Computed values

r2SCAN+rVV10 predicts that MoMnAs [P42/mmc] has a volume per atom of 14.9 A^3/atom.
DFT (PBEsol) gives Fe3Co3Ni [I4mm] (-1.2% biaxial strain in the (110) plane) a net magnetic moment μ of 1.79 μB/atom.
DFT (PBEsol) gives La2Pt3ZnSn4 [P-4m2] a D(E) averaged from about 0.2 eV below to about 0.2 eV above E_F of 0.393 states/eV per atom.
hybrid DFT (HSE06) gives Sr₃SiO [Imma, orthorhombic] (+0.5% biaxial strain in the (100) plane) a length of lattice vector a of 7.092 angstrom, a unit-cell parameter b of 10.13 angstrom, a c-axis length of 7.182 angstrom, a volumetric mass density of 3.951 g/cm^3, an avg. NN distance r_NN of 2.676 angstrom and a shortest Si nearest-neighbour distance of 3.174 angstrom.
HSE12s predicts that wurtzite BeO [P63mc] (-1.2% uniaxial strain along [1-100]) has a computed lowest direct bandgap of 10.12 eV. In experiments on unstrained BeO (wurtzite, P63mc), the band gap is 10.6 eV.
vdW-DF gives Au₅AgSb [P4/mmm, tetragonal] (-3% biaxial strain in the (100) plane) a volume per atom of 21.1 A^3/atom.
rev-vdW-DF2 gives Sn3Se4Te2 [P-6m2] a volume per atom of 28.9 A^3/atom.
DFT (r2SCAN) gives Ir₂Rh₃Ag [P3m1, trigonal] (+1.5% uniaxial strain along [0001]) a D(E) averaged from about 0.2 eV below to about 0.2 eV above E_F of 1.239 states/eV per atom, a strain-induced change in total energy of 2.799 meV/atom and a σ_uniaxial (tensile > 0) of 4.164 GPa.
DFT (r2SCAN) gives ZnGaAlS4 [I-4] (at 1 GPa) an electron effective mass m* of 0.33 mₑ.
DFT (PBEsol) gives CoRh₂S₄ [Fd3̄m, cubic] a volume per atom of 15.4 A^3/atom.
DFT (r2SCAN) gives Al₃Ga₄N₄P₃ [Imm2, orthorhombic] a length of lattice vector a of 3.481 angstrom, a unit-cell parameter b of 3.483 angstrom, a c-axis length of 33.76 angstrom, a volumetric mass density of 4.128 g/cm^3 and an avg. NN distance r_NN of 2.084 angstrom.
rVV10 predicts that C14H12O8S4 [P-1] (-1% uniaxial strain along [001]) has a volume per atom of 11.0 A^3/atom. Experiment gives unstrained C14H12O8S4 (P-1) a volume of 11.43 Å³/atom (100 K, diffraction).
DFT (r2SCAN) gives AgSn2Se3 [Immm] (-1% biaxial strain in the (001) plane) a D(E) averaged from about 0.2 eV below to about 0.2 eV above E_F of 0.328 states/eV per atom, a strain-induced change in total energy of 1.506 meV/atom and a mean biaxial stress (tension positive) of -0.991 GPa.
r2SCAN+rVV10 gives Ni₂CuTe₆ [C2/m, monoclinic] a computed VBM–CBM gap of 0.00 eV.
DFT (PBEsol) predicts that CoRuAl [I4mm, tetragonal] (remark: without LO-TO splitting) has a maximum zone-center phonon frequency (no LO-TO splitting) of 340 cm^-1.
PBEsol+D3 gives C₂₆H₁₂Se₈ [P1̄, triclinic] (on the lattice of C26H12S8) a computed VBM–CBM gap of 1.13 eV.